Calculated properties

compound	symmetry	system	experiment	theory	remark	result
Ga₃In₂BP₆	#25	fixed In₂Ga₃BAs₆ cell	-	r2SCAN	-	lowest Γ-point phonon frequency excluding acoustic modes (imaginary reported as negative) 41.19 cm^-1
Hf₃SSe₂Te₃	#156	-4.5% biaxial (0001) strain at constant perpendicular cell length	-	HSE06+D3(BJ)	-	computed VBM–CBM gap 0.00 eV
Pd₂PtAg	#123	-	-	optB88-vdW	doubtful	mean density of states in a window of roughly ±0.2 eV centred on EF 1.064 states/eV per atom; average Fermi velocity 3.169 10⁵ m/s
Sc₂PSe	#123	fixed Sc₂AsSe cell	-	r2SCAN	-	room-temperature resistivity 22.2 μΩ-cm
Al₂Ga₃N₃Sb₂	#160	-	-	HSE06	-	ΔEf -0.34 eV per atom
Be₂SSe	#122	uniaxially strained by +1.6% along [100], zero transverse strain	-	RS-DDH	-	computed VBM–CBM gap 3.91 eV
SnSi₅	#119	-	-	WC	-	directional harmonic mean hole mass ⟨1/mh*⟩⁻¹ 0.185 mₑ
MgHgS2	Pmc21	-	-	r2SCAN	-	volumetric mass density 4.943 g/cm3; mean nearest-neighbor separation 2.477 Å; cell parameter a 4.116 Å; unit-cell parameter b 7.053 Å; c 6.689 Å; d_min(Hg–any atom) 2.569 Å
GaZn₂SrSi	#107	-	-	r2SCAN	-	mean density of states in a window of roughly ±0.2 eV centred on EF 0.235 states/eV per atom; unscreened plasma energy averaged over polarisation directions 4.898 eV; unscreened plasma energy in the basal plane 5.423 eV; c-axis Drude plasma frequency 3.626 eV; (ρλ)_avg over directions 18.41 10⁻¹⁶ Ω m²; basal-plane ρλ 15.51 10⁻¹⁶ Ω m²
Ag2ZnPbS4	I-4	-1.5% biaxial strain in the (001) plane, other dimensions held	-	r2SCAN	-	lowest Γ-point phonon frequency excluding acoustic modes (imaginary reported as negative) 23.51 cm^-1
SnCuLa₃Se₇	#173	(0001) in-plane biaxial strain of +1.2%	-	PBEsol	-	static dielectric constant ε0 18.3
CuNiAgTa	#119	fixed TaRhNiCu cell	-	HSE06	-	net magnetic moment μ 0.24 μB/atom
YZr2Cu	P4mm	-	-	HSE06	-	computed VBM–CBM gap 0.00 eV
Sc₄Sr₃O₉	#148	-	-	EV93	-	computed VBM–CBM gap 4.05 eV
W₂CSe₂	#166	-	-	rev-vdW-DF2	-	ΔEf -0.20 eV per atom
TaLiTe₂	#194	-	-	PBEsol	-	Debye temperature from elastic wave velocities 247.3 K
Cu2CoHfSe4	I-42m	-	-	r2SCAN	doubtful: it includes the strain energy of another functional's geometry	ΔEf -0.60 eV per atom
In₂NP	#156	P = 1 GPa	-	PBEsol	-	volume per atom 19.9 Å³ per atom
Ti₃SnS₈	#12	-	-	r2SCAN+D3(BJ)	-	lowest Γ-point phonon frequency excluding acoustic modes (imaginary reported as negative) -98.66 cm^-1
NiPtAl2	P4/mmm	+0.8% uniaxial strain along [001]	-	PBEsol	-	lowest Γ-point phonon frequency excluding acoustic modes (imaginary reported as negative) 104.8 cm^-1
akimotoite (magnesium metasilicate)	-	uniaxial strain ε = +1.5% along [11̄00]	unstrained MgSiO3 (enstatite, Pbca): band gap = 8.8 eV (300 K, normal-incidence specular reflectance)	HSE06	-	computed VBM–CBM gap 7.98 eV
AlPO4	Cmmm	-	AlPO4 (phase not stated): formation enthalpy = -1733.8 kJ/mol (single crystal, 298 K)	PBEsol	-	ΔEf -2.47 eV per atom
calcium orthostannate	#11	P = 4 GPa	Ca2SnO4 (Pbam) at ambient pressure: volume = 13.02 Å³/atom (diffraction)	MACE-MPA-0 (machine-learned potential)	-	volume per atom 15.4 Å³ per atom
BaNa₂SiSe₄	#121	-	-	BLYP	doubtful: it includes the strain energy of another functional's geometry	ΔEf -1.23 eV per atom